Computed values

In the lab, unstrained Ta2O5 (Amm2) shows a band gap of 4.0 eV (powder, diffuse reflectance). With GW (G₀W₀@r2SCAN), we obtain for B-ditantalum pentoxide (under uniaxial strain of +2.25% in the [100] direction, other dimensions fixed) a calculated smallest direct gap of 4.683 eV.
Calculations on BiAg2Pd3 [Cmmm] with DFT-r2SCAN yield a density of states within about 0.2 eV of the Fermi level of 0.387 states/eV per atom.
With r2SCAN+D3(BJ), we obtain for Au2PdF5 [C2/m] (under uniaxial strain of +2% in the [100] direction) (remark: doubtful) a density of states within about 0.2 eV of the Fermi level of 0.310 states/eV per atom.
With rigid-ion Morse (force field), we obtain for Mg4SrO5 [C2/m] ((001) in-plane biaxial strain of +4.5%) a volume of 11.6 Å³/atom.
Calculations on YPS [P21/m] (sheared by +2.25% between the [001] and [010] axes) with DFT-r2SCAN yield a mean distance to the nearest neighbour of 1.726 Å, a shortest distance from O to its first shell of neighbours of 1.607 Å and a longest distance from O to its first shell of neighbours of 1.679 Å.
With rev-vdW-DF2, we obtain for PdTeO3 [P21/m] (+1% biaxial strain in the (001) plane) an onset of strong absorption (10 per μm) of 1.718 eV, a reflectance at 589 nm of 28.51 %, a refractive index at 589 nm of 3.016, an extinction coefficient at 589 nm of 0.865, a refractive index at 193 nm of 1.649 and an extinction coefficient at 193 nm of 1.522.
Calculations on Zn6SSeTe4 [Cm] with GW (G₀W₀@r2SCAN) yield a calculated band gap of 2.31 eV.
Calculations on FeB-type zirconium monogermanide ((001) in-plane biaxial strain of -2.25%) with DFT-PBEsol yield a density of states within about 0.2 eV of the Fermi level of 0.225 states/eV per atom, an energy relative to the unstrained cell of 17.97 meV/atom and a mean in-plane stress, positive in tension of -7.080 GPa.
With r2SCAN+D3(BJ), we obtain for ordered W0.75Mo0.25S2 [Imm2] (at 8 GPa) (remark: doubtful) an electron effective mass of 0.47 m_e.
Calculations on WV3Si2C6 [P3m1] (P3m1 site ordering, fraction of unlike pairs = 33%) with DFT-PBEsol yield a lattice constant a of 3.111 Å, a lattice constant c of 15.99 Å, a density of 5.760 g/cm³ and a mean distance to the nearest neighbour of 1.914 Å.
With DFT-PBEsol, we obtain for GaCu8 [I4/mmm] (under uniaxial strain of +2% in the [001] direction) a volume of 11.7 Å³/atom.
Calculations on silver(I) cyanide [R3m] ((11-20) in-plane biaxial strain of -0.5%) with rev-vdW-DF2 yield a hole mass (harmonic mean over directions) of 1.483 m_e, an energy relative to the unstrained cell of 0.664 meV/atom and a mean in-plane stress, positive in tension of -1.090 GPa.